[r2SCAN] PdIr2Si2 in #127: density of states within about 0.2 eV of the Fermi level = 0.319 states/eV per atom
[r2SCAN+D3(BJ)] Mg2Cd3S3Te2 in R3m: hole mass (harmonic mean over directions) = 0.366 m_e
[PBEsol] CaBaGe in #62, Mg_Ca center, 1 in 8: substitution energy = 0.3 eV
[r2SCAN+rVV10] double perovskite IrLuBa2O6, neutral V_Ba center, 30-atom cell, from the pure elements (remark: doubtful: it includes the strain energy of another functional's geometry): defect formation energy = 7.4 eV
[PBEsol] Al2CoRu2 in #139, (001) facet, 7.0 Å film: density of states within about 0.2 eV of the Fermi level = 0.886 states/eV per atom, spin polarisation near the Fermi level = -30.26 %, largest spin moment on one atom = 1.840 μB, orbital moment of the most magnetic element = 0.107 μB
[r2SCAN+rVV10] fergusonite YNbO4 in C2/c, Mo substituting for Y, 1 in 4: computed widest gap near the Fermi level = 2.067 eV, computed gap between filled and empty levels = 1.351 eV [expt.: undoped YNbO4 (C2/c): band gap 4.4 eV (transmittance)]
[r2SCAN] TiCu4 in Pnma: energy of formation = -0.1 eV per atom [expt.: formation enthalpy -27.65 kJ/mol, or -0.05731 eV/atom (calorimetry)]
[HSE06] ReAcMgO6 in #149, (11-20) facet, 10.5 Å film: computed band gap = 2.0 eV